Calculated properties

When monoclinic TaNbAl₆ (space group No. 12) (pressure: 4 GPa) is calculated with rSCAN, the near-Fermi-level density of states (DOS, window half-width ≈ 0.2 eV) is 0.113 states/eV per atom.

We ran DFT (LDA) on simple cubic Sn and found that its near-Fermi-level density of states (DOS, window half-width ≈ 0.2 eV) is 0.528 states/eV per atom, its mean Fermi velocity ⟨vF⟩ is 13.81 10⁵ m/s, its Hill-averaged shear modulus GH is 17.57 GPa, its VRH-averaged elastic modulus E is 47.77 GPa, its C11 is 125.8 GPa and its C12 is 22.12 GPa. Experiment gives Sn (I41/amd) a shear modulus of 19 GPa (single crystal) and a Young's modulus of 50 GPa.

We ran rSCAN on tetragonal Co₃Pt₂Ni₃ (space group No. 115) (-0.8% isotropic strain within the (001) plane) and found that its near-Fermi-level density of states (DOS, window half-width ≈ 0.2 eV) is 0.775 states/eV per atom, its spin polarisation near the Fermi level is -60.47 % and its max. atomic spin moment ms is 2.089 μ_B.

When Cu3Au-type PtCu₃ is calculated with optB88-vdW, the near-Fermi-level density of states (DOS, window half-width ≈ 0.2 eV) is 0.420 states/eV per atom.

We ran DFT-PBE on hexagonal Zr₃P₂S₃ (space group No. 189) and found that its near-Fermi-level density of states (DOS, window half-width ≈ 0.2 eV) is 0.196 states/eV per atom.

We ran DFT-r2SCAN on tetragonal InGeSbTe₄ (space group No. 119) (pressure: 6 GPa) and found that its near-Fermi-level density of states (DOS, window half-width ≈ 0.2 eV) is 0.305 states/eV per atom.

We ran DFT (LDA) on monoclinic MoSnS₃Se (space group No. 6) and found that its near-Fermi-level density of states (DOS, window half-width ≈ 0.2 eV) is 0.344 states/eV per atom.

When cubic Lu₃InN (space group No. 221) (fixed Pr₃InN cell) is calculated with DFT-PBEsol, the near-Fermi-level density of states (DOS, window half-width ≈ 0.2 eV) is 0.428 states/eV per atom.

We ran TPSS on Ta3Nb3Pb2 (space group Pmm2) and found that its near-Fermi-level density of states (DOS, window half-width ≈ 0.2 eV) is 1.169 states/eV per atom.

When rhombohedral Zr₂NO (space group No. 166) is calculated with PW91, the near-Fermi-level density of states (DOS, window half-width ≈ 0.2 eV) is 0.385 states/eV per atom and the mean Fermi velocity ⟨vF⟩ is 7.129 10⁵ m/s.

We ran DFT-PBE on kappa-Fe₃AlC (under biaxial strain of -2.25% in the (110) plane, other dimensions fixed) and found that its near-Fermi-level density of states (DOS, window half-width ≈ 0.2 eV) is 0.859 states/eV per atom, its spin polarisation near the Fermi level is -60.87 % and its max. atomic spin moment ms is 1.062 μ_B.

We ran RPBE on tetragonal GeInSbS₄ (space group No. 119) (remark: doubtful) and found that its near-Fermi-level density of states (DOS, window half-width ≈ 0.2 eV) is 0.089 states/eV per atom.

We ran LAK on orthorhombic TiZr₂TaSi₄ (space group No. 25) and found that its near-Fermi-level density of states (DOS, window half-width ≈ 0.2 eV) is 0.488 states/eV per atom.

We ran revTPSS on L11 PtCu and found that its near-Fermi-level density of states (DOS, window half-width ≈ 0.2 eV) is 0.434 states/eV per atom and its mean Fermi velocity ⟨vF⟩ is 7.306 10⁵ m/s.

When orthorhombic Ir₃AlPb₂I₂ (space group No. 44) is calculated with DFT (LDA), the near-Fermi-level density of states (DOS, window half-width ≈ 0.2 eV) is 0.511 states/eV per atom.

When In3Sn (space group Cm) is calculated with DFT-r2SCAN, the near-Fermi-level density of states (DOS, window half-width ≈ 0.2 eV) is 0.309 states/eV per atom.

When trigonal TiWC (space group No. 156) is calculated with DFT-PBE, the near-Fermi-level density of states (DOS, window half-width ≈ 0.2 eV) is 0.326 states/eV per atom and the mean Fermi velocity ⟨vF⟩ is 2.209 10⁵ m/s.

When trigonal ScTaO₂Te₂ (space group No. 156) is calculated with DFT (LDA), the near-Fermi-level density of states (DOS, window half-width ≈ 0.2 eV) is 0.674 states/eV per atom.

We ran DFT-PBEsol on η-AuSn₄ (space group No. 68) and found that its near-Fermi-level density of states (DOS, window half-width ≈ 0.2 eV) is 0.442 states/eV per atom.

We ran DFT-PBEsol on hexagonal Ca₇La (space group No. 187) (under biaxial strain of -3% in the (0001) plane, other dimensions fixed) and found that its near-Fermi-level density of states (DOS, window half-width ≈ 0.2 eV) is 1.438 states/eV per atom, its strain energy per atom is 13.47 meV atom⁻¹ and its average of the two in-plane principal stresses (tension taken as positive) is -1.741 GPa.

We ran PW91 on monoclinic WCrB₈ (space group No. 12) and found that its near-Fermi-level density of states (DOS, window half-width ≈ 0.2 eV) is 0.110 states/eV per atom.

When hexagonal Hf₃Cu₄Ge₂ (space group No. 189) (ε_[112̄0] = +1.2%, uniaxial) is calculated with DFT (LDA), the near-Fermi-level density of states (DOS, window half-width ≈ 0.2 eV) is 0.330 states/eV per atom, the strain energy per atom is 1.277 meV atom⁻¹ and the σ_uniaxial (tensile > 0) is 2.167 GPa.

We ran DFT-PBEsol on hexagonal YP (space group No. 194) and found that its near-Fermi-level density of states (DOS, window half-width ≈ 0.2 eV) is 0.049 states/eV per atom, its Hill-averaged shear modulus GH is 18.36 GPa, its VRH-averaged elastic modulus E is 50.67 GPa, its energy relative to the rock-salt phase is 293.3 meV atom⁻¹ and its ν (Hill average) is 0.380.

We ran DFT-PBE on RuGeS4 (space group Cmmm) (at 2.5 GPa) and found that its near-Fermi-level density of states (DOS, window half-width ≈ 0.2 eV) is 0.514 states/eV per atom.